First-principles data

| crystal | space group | measured | method | result |
|---|---|---|---|---|
| NiCr2S4 | C2/m, No. 12 | ordered moment 1.57 μB (for Cr, 1.8 K, powder neutron diffraction) | DFT-PBE | maximum local magnetic moment 2.21 μ_B; Js 0.00 T; Fermi-level spin polarization magnitude 0.0 %; lowest energy among non-FM spin configurations, referenced to FM -43 meV per magnetic atom |
| Cs3NbSe4 | I-43m, No. 217 | Cs3NbSe4 (Pnma): volume 39.27 Å³/atom (293 K, diffraction) | DFT-HSE06 | atomic volume 42.1 Å³/atom |